First-principles data

compound & symmetry & case & theory & remark & result & measured \\
\hline
CoNi2Cu2 & P-3m1 & Mn substituting for Co, 1 in 7 & HSE06 & doubtful: the cells may be in different spin or electronic states, so their differences needn't come from the stated change & DOS near E_F (about ±0.4 eV) 0.288 states/eV per atom; spin polarization near the Fermi level -17.59 %; total magnetization of the cell 29.02 μ_B; largest local spin magnetic moment μ_spin 4.026 μ_B & - \\
Hf3Zr4TaN8 & R-3m & - & PBEsol & - & DOS near E_F (about ±0.4 eV) 0.320 states/eV per atom & - \\
Na5AuBrCl3 & Cm & - & SOGGA & doubtful & directionally averaged hole effective mass (harmonic mean) 1.059 m_e & - \\
Cd3Zn3S2Te4 & Pm & - & r2SCAN & - & cell volume per atom 28.4 Å3/atom & - \\
WAs2 & C2/m & neutral W self-interstitial (W_i), W-rich environment, 36 atoms per supercell & r2SCAN & - & formation energy E_f 4.30 eV & - \\
Hf2In5 & P4/mbm & - & HSE06 & - & calculated energy gap 0.00 eV & - \\
TaNb7C4 & Cm & middle pair & HSE06 & - & DOS near E_F (about ±0.4 eV) 0.215 states/eV per atom & - \\
Ta3NbV2C3 & Cm & neutral Ta vacancy (site 3 of 3), 27-atom cell, from the pure elements & HSE06 & doubtful: it includes the strain energy of another functional's geometry & formation energy E_f 5.36 eV & - \\
La2Pt6Zn & - & (0001) thin film, ≈12-Å-thick layer, indices in the ordered crystal's lattice basis & PBEsol & - & lattice parameter a 5.624 Å; mean NN distance 2.628 Å; height difference Δz between the highest and lowest atoms 9.821 Å & - \\
RbHgSbSe3 & P21/c & (001) slab, d_slab = 4.2 Å & HSE06 & - & mean NN distance 2.660 Å; slab thickness d between the centres of the outermost atoms 4.826 Å; separation of the closest pair of atoms 2.482 Å & - \\
12H-CdI2 & P-3m1 & ultrathin sheet, thickness 1 layer & r²SCAN+D3(BJ) & - & calculated E_g^dir 3.119 eV & CdI2 (P63mc): smallest direct gap = 3.8 eV (at an unstated temperature, by optical reflectivity, on a single crystal) \\
Ca3Zn2Ga9 & C2/m & In substituting for Ga (12-fold site), 1 in 18 & r2SCAN & - & lattice parameter a 13.53 Å; b 9.806 Å; unit cell dimension c 4.306 Å; average distance from the dopant site to its 12 nearest neighbors 3.068 Å; relative variation of the volume per atom 1.550 % & - \\
Ba2NiP & R3m & Sr replacing Ba (Sr_Ba) (site 2 of 2), 1 of 14 replaced & HSE06 & - & DOS near E_F (about ±0.4 eV) 0.364 states/eV per atom & - \\
Zr4InC2S & P-6m2 & - & SevenNet-0 (machine-learned potential) & - & Hill-averaged shear modulus G_H 49.19 GPa; E_VRH 130.9 GPa; second-order elastic constant C11 191.2 GPa; second-order elastic constant C12 86.95 GPa; second-order elastic constant C13 101.0 GPa; second-order elastic constant C33 199.9 GPa & - \\
Cd4Zn4SSe7 & P3m1 & neutral Cd vacancy (site 4 of 4), 48-atom cell, from the pure elements & r2SCAN & - & formation energy E_f 3.32 eV & - \\
MgZrNi2 & - & (110) thin film, roughly 9 Å in thickness, outermost Mg sites occupied by Al & PBEsol & - & workfunction 3.90 eV & - \\
Nb3CAs & Cmcm & - & PET-MAD-S 1.6 (machine-learned potential) & - & Hill-averaged shear modulus G_H 81.50 GPa; E_VRH 212.8 GPa; Voigt-Reuss-Hill Poisson ratio ν_VRH 0.305; speed of sound (longitudinal, polycrystalline) 5.952 km/s; isotropic aggregate V_S 3.150 km/s; Debye temperature from elastic constants 427.1 K & - \\
WRu12 & Im-3 & (001) slab, d_slab = 10.7 Å & HSE06 & - & DOS near E_F (about ±0.2 eV) 0.851 states/eV per atom & - \\
MgCu2SiSe3Te & Cm & (010) slab, d_slab = 16.3 Å & HSE06 & - & electron affinity 3.72 eV & - \\
Ba3CaFe2O9 & P-3m1 & Al replacing Fe (Al_Fe), 1 of 4 replaced & HSE06 & doubtful: the k-mesh, or the interpolation on it, may be too coarse & calculated widest gap in the density of states around E_F 0.471 eV; calculated electronic gap between occupied and empty levels 0.310 eV; total magnetization of the cell 5 μ_B & - \\
CsCl-type RuSi & - & Pt replacing Ru (Pt_Ru), 1 of 16 replaced & HSE06 & doubtful & DOS near E_F (about ±0.4 eV) 0.176 states/eV per atom & - \\
LuCoH3 & Cmcm & neutral H vacancy defect (Vac_H) (4-fold site), relative to the pure elements, supercell of 30 atoms & PET-OMat-S (machine-learned potential) & - & formation energy E_f 0.82 eV & - \\
MgO2 & Pa-3 & - & GW (G₀W₀@r²SCAN) & - & calculated widest gap in the density of states around E_F 7.951 eV; calculated electronic gap between occupied and empty levels 7.951 eV & MgO2 (Pa-3): optical gap = 4.41 eV (nanostructure, UV-Vis absorption) \\
NaRaIrH6 & F-43m & (110) slab, d_slab = 5.6 Å & PET-MAD-S 1.6 (machine-learned potential) & - & E_surf 0.35 J m⁻² & - \\